{"compound": "tetragonal WTiO5", "space_group": "I4mm", "method": "vdW-DF", "average volume per atom [Å3/atom]": 18.0}
{"compound": "tetragonal ZnHgTe2", "space_group": "P-4m2", "method": "PBE", "minimum optical phonon frequency ω_min at the Γ point (imaginary modes negative) [1/cm]": 29.72}
{"compound": "orthorhombic WV2TiN4", "space_group": "Pmm2", "method": "PET-OMat-S (machine-learned potential)", "B0 [GPa]": 331}
{"compound": "orthorhombic strontium titanium trioxide (SrTiO3)", "space_group": "Imma", "system": "-2.4% (001) biaxial strain", "method": "PBE", "minimum optical phonon frequency ω_min at the Γ point (imaginary modes negative) [1/cm]": -117.9, "one-third of the trace of the high-frequency dielectric tensor": 6.322, "directionally averaged long-wavelength refractive index": 2.514, "experiment": "unstrained SrTiO3 (Pm-3m): electronic permittivity = 6.1 (from refractive index squared), refractive index = 2.264 (at 2000 nm, minimum deviation in a prism)"}
{"compound": "rhombohedral barium metatitanate", "system": "+1% uniaxial deformation along [0001]", "method": "HSE06", "calculated direct band gap [eV]": 4.569, "experiment": "unstrained BaTiO3 (tetragonal, P4mm): smallest direct gap = 3.05 eV (single crystal, 298 K, from k^2 extrapolation, optical absorption edge)"}
{"compound": "orthorhombic ScBN2", "space_group": "Amm2", "method": "MACE-MPA-0 (machine-learned potential)", "remark": "doubtful: it includes the strain energy of another functional's geometry", "E_f [eV/atom]": -0.85}
{"compound": "monoclinic Si7Ge4Sn3", "space_group": "Cm", "system": "+3.6% (010) biaxial strain", "method": "PBE", "E_strain [meV/atom]": 26.82, "mean in-plane normal stress in the tension-positive convention [GPa]": 4.593}
{"compound": "MoWSe4", "system": "two-dimensional crystal", "method": "SCAN", "calculated VBM–CBM gap [eV]": 1.54}
{"compound": "rhombohedral SnSb2Se2Te2", "space_group": "R3m", "system": "+1% uniaxial deformation along [1-100]", "method": "LDA", "average volume per atom [Å3/atom]": 28.3}
{"compound": "hexagonal TaMoSe4", "space_group": "P-6m2", "method": "rev-vdW-DF2", "average volume per atom [Å3/atom]": 21.3}
{"compound": "NaCl-type strontium monotelluride", "system": "+1.6% equibiaxial strain in (001), other strain components zero", "method": "LDA", "remark": "without LO-TO splitting", "top zone-centre optical mode [1/cm]": 128}
{"compound": "KLiAu2S2", "space_group": "Amm2", "system": "+1.6% biaxial strain in the (001) plane", "method": "PET-MAD-S 1.6+D3(BJ) (machine-learned potential)", "average volume per atom [Å3/atom]": 24.1}
{"compound": "hexagonal zirconium(III) nitride (ZrN)", "space_group": "P63/mmc", "method": "PBEsol", "remark": "doubtful", "average volume per atom [Å3/atom]": 13.7, "experiment": "ZrN (Fm-3m): volume = 11.99 Å³/atom (diffraction)"}
{"compound": "monoclinic PtSnS4", "space_group": "P2/m", "system": "pressurized to 2 GPa", "method": "PBE+D3(BJ)", "cell length a [Å]": 5.055, "b [Å]": 3.624, "unit cell dimension c [Å]": 6.240, "ρ_calc [g/cc]": 6.422, "nearest-neighbor distance averaged over all atoms [Å]": 2.423, "minimum distance from Sn to its nearest neighbors [Å]": 2.539}
{"compound": "trigonal Ga2NAs", "space_group": "P3m1", "system": "-1.2% (0001) biaxial strain", "method": "PBEsol", "cell length a [Å]": 3.528, "unit cell dimension c [Å]": 6.060, "ρ_calc [g/cc]": 5.804, "nearest-neighbor distance averaged over all atoms [Å]": 2.083, "minimum distance from N to its nearest neighbors [Å]": 1.948, "longest N–X distance (X = first-shell neighbor) [Å]": 2.100}
{"compound": "orthorhombic CuCoSi2", "space_group": "Pmn21", "method": "PBE", "average volume per atom [Å3/atom]": 12.6}